crystal	symmetry	case	measured	theory	volume [Å3/atom]
red lead (Pb$_{3}$O$_{4}$)	P4$_{2}$/mbc	-2.4% uniaxial strain along [110]	unstrained Pb3O4 (P42/mbc): volume = 18.20 Å³/atom (293 K, diffraction)	DFT (r2SCAN)	18.5
alpha-BaCu$_{2}$Se$_{2}$	-	+3% biaxial strain in the (001) plane	unstrained BaCu2Se2 (Pnma): volume = 21.75 Å³/atom (diffraction)	BEEF-vdW	23.7